Computed values

Pb2ZnO2Cl2 [C2/m] by r²SCAN+rVV10 => hole effective mass m_h* harmonically averaged over directions 1.042 mₑ
CsYSe2 [R3m] by HSE06 => calculated lowest direct band-gap energy E_dir 3.305 eV
AuScBa₂O₆ [Fm3̄m] by PET-MAD-S 1.6+D3(BJ) (machine-learned potential) => polycrystalline shear modulus in the Voigt-Reuss-Hill approximation 89.04 GPa, Young's modulus E in the Hill approximation 221.2 GPa, elastic stiffness c11 276.5 GPa, elastic stiffness c12 76.14 GPa, elastic stiffness c44 82.31 GPa, Hill-averaged Poisson ratio 0.242
Na3LiTe2 [P-4m2] by PBEsol => bulk modulus B 22 GPa
MgGeO₂ [P6₃mc] by r²SCAN+rVV10 (remark: doubtful) => lowest zone-center optical phonon frequency (negative if imaginary) 23.94 1/cm
TlCdFBr2 [P21/m] by rVV10 => ΔH_f -1.44 eV atom⁻¹
MnCo7 [Fm-3m] by SevenNet-l3i5 (machine-learned potential) => polycrystalline longitudinal sound velocity 5.391 km/s, polycrystalline shear wave velocity 3.088 km/s, θ_D from the mean sound velocity 468.2 K
Sc2GaAlN4 [I-4] by HSE06 => calculated E_g 3.98 eV
Mn₃CrMo₂ [R3̄m], +1% biaxial strain parallel to (0001) by r2SCAN => volume per atom 12.4 Å³ per atom
MoTi₂B₆ [P6/mmm] by PBEsol => bulk modulus B 288 GPa
Zn2N [Pnnm] by PET-OMat-S (machine-learned potential) => ΔH_f 0.28 eV atom⁻¹
Ga₅In₃Se₅S₃ [P3m1], at p = 4 GPa by rVV10 => volume per atom 23.8 Å³ per atom
Ca₄N₂ClI [R3̄m], (112̄0) biaxial strain, ε_∥ = +2.4%, ε_⊥ = 0 by HSE06 => calculated lowest direct band-gap energy E_dir 3.204 eV, energy difference ΔE with respect to the unstrained lattice 9.756 meV per atom, avg. in-plane stress (+ = tension) 2.937 GPa
delafossite copper aluminum dioxide [R3̄m], +1% uniaxial deformation along [0001] by AM05 => volume per atom 10.0 Å³ per atom [measured: unstrained CuAlO2 (R-3m): volume = 10.04 Å³/atom (diffraction)]
Ti₃SeS [Cmcm] by PET-OMat-S (machine-learned potential) => lowest zone-center optical phonon frequency (negative if imaginary) 85.33 1/cm
Cd₂C [Fm3̄m] by r2SCAN => volume per atom 16.5 Å³ per atom
A15 Ta3Au [Pm-3n], -1% biaxial strain in the (001) plane by HSE06 => lowest zone-center optical phonon frequency (negative if imaginary) 74.55 1/cm
AgCaSrP [F4̄3m] by PET-OMAD-S (machine-learned potential) => polycrystalline shear modulus in the Voigt-Reuss-Hill approximation 26.29 GPa, Young's modulus E in the Hill approximation 66.31 GPa, elastic stiffness c11 97.34 GPa, elastic stiffness c12 20.71 GPa, elastic stiffness c44 20.35 GPa, Hill-averaged Poisson ratio 0.261
Ga₃InCd₂O₈ [R3̄m] by PBEsol => electron effective mass m* 0.18 mₑ
GaIn₂Sb₃ [I4̄m2] by HSE06 (remark: doubtful: the gap is so narrow that the bands may be inverted) => hole effective mass m_h* harmonically averaged over directions 0.043 mₑ
Ga₃AlRu₄ [Im3̄m] by PET-OMAD-S (machine-learned potential) => bulk modulus B 207 GPa
ZnCsSb [P6̄m2] by PBEsol => hole effective mass m_h* harmonically averaged over directions 0.114 mₑ, polycrystalline shear modulus in the Voigt-Reuss-Hill approximation 17.89 GPa, Young's modulus E in the Hill approximation 44.09 GPa, elastic stiffness c11 72.66 GPa, elastic stiffness c12 24.40 GPa
In2ScGaN4 [R3m] by TPSS => calculated E_g 1.25 eV
AlCo₃Hf₂ [R3̄m] by r2SCAN => volume per atom 13.9 Å³ per atom